PET-OMAD-S (machine-learned potential) run on WIr3 (space group Pm-3m) (remark: without LO-TO splitting) finished: highest-frequency Γ mode without LO–TO splitting = 159 cm⁻¹
HSE06 hybrid DFT run on SrCu2GaSn (space group Imm2) finished: heat of formation = -0.29 eV/atom
DFT (PBEsol) run on BeS2Zn (space group P-4m2) finished: direction-averaged hole mass m_h (harmonic mean) = 0.433 m0, G_Hill = 46.57 GPa, Young's modulus E in the Hill approximation = 118.7 GPa, energy per atom referenced to the I-42d structure = 19.18 meV/atom, VRH Poisson's ratio = 0.275
PET-OMAD-S+D3(BJ) (machine-learned potential) run on AsBGaN (space group P-6m2) (remark: doubtful: it relaxed to a cell whose proportions differ from the given one's by over 8%) finished: G_Hill = 34.96 GPa, Young's modulus E in the Hill approximation = 91.54 GPa, elastic constant C11 = 375.3 GPa, elastic constant C12 = 152.7 GPa, elastic constant C13 = 5.07 GPa, elastic constant C33 = 40.02 GPa
r2SCAN meta-GGA run on AlO3Pb (space group P-31m), +1% [11-20] uniaxial strain finished: elastic strain energy = 0.801 meV/atom, uniaxial tensile stress (negative in compression) = 1.723 GPa
DFT (PBEsol) run on O10Sr4Ti3 (space group I4/mmm), +1% biaxial strain in (001), no Poisson relaxation finished: lowest Γ-point phonon frequency excluding acoustic modes (imaginary reported as negative) = -95.13 cm⁻¹, average high-frequency dielectric constant = 5.657, directionally averaged long-wavelength refractive index = 2.378, birefringence (n_e − n_o) = -0.043; vs expt.: unstrained O10Sr4Ti3 (I4/mmm): electronic permittivity 4.7 (powder, infrared reflectivity fit)
GFN1-xTB (tight binding) run on 3R-MoSSe (space group R3m), +0.75% (0001) biaxial strain (remark: doubtful: it relaxed to a cell whose proportions differ from the given one's by over 8%) finished: elastic strain energy = 1.129 meV/atom, average in-plane stress (σ_xx + σ_yy)/2 (tensile > 0) = 1.255 GPa
rVV10 run on germane (GeH4) (space group C2/c), under 8 GPa (remark: without LO-TO splitting) finished: highest-frequency Γ mode without LO–TO splitting = 2179 cm⁻¹
r²SCAN+D3(BJ) run on AsCa2Mg2Sb3Sr2 (space group Cm) finished: heat of formation = -1.17 eV/atom
HSE06 hybrid DFT run on Al4FeNi3 (space group P4/mmm), -1.2% (100) biaxial strain (remark: without LO-TO splitting) finished: highest-frequency Γ mode without LO–TO splitting = 453 cm⁻¹
r2SCAN meta-GGA run on baddeleyite-type NOTa, -0.8% (010) biaxial strain finished: ε_s = 25.2
PET-OMAD-S (machine-learned potential) run on BaCu2HfS4 (space group I222) finished: lowest Γ-point phonon frequency excluding acoustic modes (imaginary reported as negative) = -43.29 cm⁻¹
AM05 run on Hf3S8Ti (space group C2/m) finished: heat of formation = -1.31 eV/atom
r2SCAN meta-GGA run on Ni2P2Y (space group P-3m1) finished: ρ(300 K) = 18.7 μΩ cm
SevenNet-l3i5 (machine-learned potential) run on Au2Cs3P2Rb (space group Pm) finished: compression modulus = 13 GPa
DFT (PBEsol) run on BeCd3O4 (space group I-42m) finished: compression modulus = 127 GPa
r2SCAN meta-GGA run on corundum-type vanadium sesquioxide (space group R-3c) finished: lowest Γ-point phonon frequency excluding acoustic modes (imaginary reported as negative) = 163.5 cm⁻¹
DFT (PBEsol) run on CN3Ta2W2 (space group Pm) finished: average volume per atom = 10.4 Å^3/atom
r²SCAN+D3(BJ) run on AsCa4ClS2 (space group I4/mmm) finished: average volume per atom = 23.9 Å^3/atom
r2SCAN meta-GGA run on PbS4TeZn4 (space group R3m) finished: heat of formation = -0.72 eV/atom
BEEF-vdW run on PtNi2Ge4 (space group R-3m) finished: mean density of states in a window of roughly ±0.2 eV centred on E_F = 0.383 states/eV per atom
r2SCAN meta-GGA run on CsRb3Se2 (space group P-4m2) (remark: without LO-TO splitting) finished: highest-frequency Γ mode without LO–TO splitting = 108 cm⁻¹
r2SCAN meta-GGA run on AgAl2CuO4 (space group P-6m2), (1+1) SL finished: heat of formation = -2.28 eV/atom
rSCAN run on GaLiSi (space group P63/mmc) finished: conduction-band effective mass = 0.12 m0